{"compound": "PdCo3GeSi3", "space_group": "R3", "system": "at 20 GPa", "method": "WC", "density of states within about 0.2 eV of the Fermi level [states/eV per atom]": 0.409}
{"compound": "urea (CH4N2O)", "space_group": "P-421m", "system": "at 1 GPa", "method": "HSE06+BSE", "binding energy of the lowest direct exciton [eV]": 2.320, "energy of the lowest bright exciton [eV]": 5.565, "refractive index at 589 nm with excitons": 1.678, "experimental value": "CH4N2O (P-421m) at ambient pressure: refractive index = 1.484 (at 589 nm, in the basal plane, mineralogical optical data)"}
{"compound": "ScCrW4", "space_group": "Cm", "system": "at 6 GPa", "method": "HSE06 hybrid DFT", "density of states within about 0.2 eV of the Fermi level [states/eV per atom]": 0.531}
{"compound": "MoAgCl6", "space_group": "R-3", "method": "PET-OMat-S (machine-learned potential)", "lowest optical phonon at the zone centre (negative if imaginary) [cm⁻¹]": 40.52}
{"compound": "Hf2VIn", "space_group": "P4/mmm", "method": "TASK", "density of states within about 0.2 eV of the Fermi level [states/eV per atom]": 0.875, "mean Fermi velocity [10⁵ m/s]": 3.339}
{"compound": "Fe3Zn", "space_group": "Fm-3m", "method": "MACE-MPA-0 (machine-learned potential)", "volume [Å³ per atom]": 12}
{"compound": "SnZrGe2O8", "space_group": "P-42m", "method": "GGA-PBEsol", "formation energy [eV per atom]": -2.0}
{"compound": "ordered LiBa0.5Sr0.25Ca0.25P", "space_group": "C2/m", "system": "+1.5% uniaxial strain along [100]", "method": "GGA-PBEsol", "volume [Å³ per atom]": 23}